DFT results

zinc blende MgSe by HSE06 → theoretical energy gap 3.68 eV [lab value: band gap 4.05 eV (zinc blende, 300 K)]
monoclinic CuP2 (copper phosphide) [No. 14] by HSE06 → theoretical energy gap 1.54 eV [lab value: band gap 1.55 eV (optical absorption edge at room temperature)]
cubic NaSrCdBi intermetallic [No. 216] by r2SCAN → theoretical energy gap 0.09 eV
Tb3BiO6 [R3] by HSE06 (remark: 4f levels left out) → theoretical energy gap 4.39 eV
monoclinic Rb2MgSb4O12 [No. 12] by r²SCAN+rVV10 → theoretical energy gap 3.59 eV
trigonal TlSbTe2 [No. 164] by r²SCAN+rVV10 → theoretical energy gap 0.00 eV
Heusler YAg2In by PBE → theoretical energy gap 0.00 eV
cubic KYPtSn intermetallic [No. 216] by HSE06 → theoretical energy gap 0.50 eV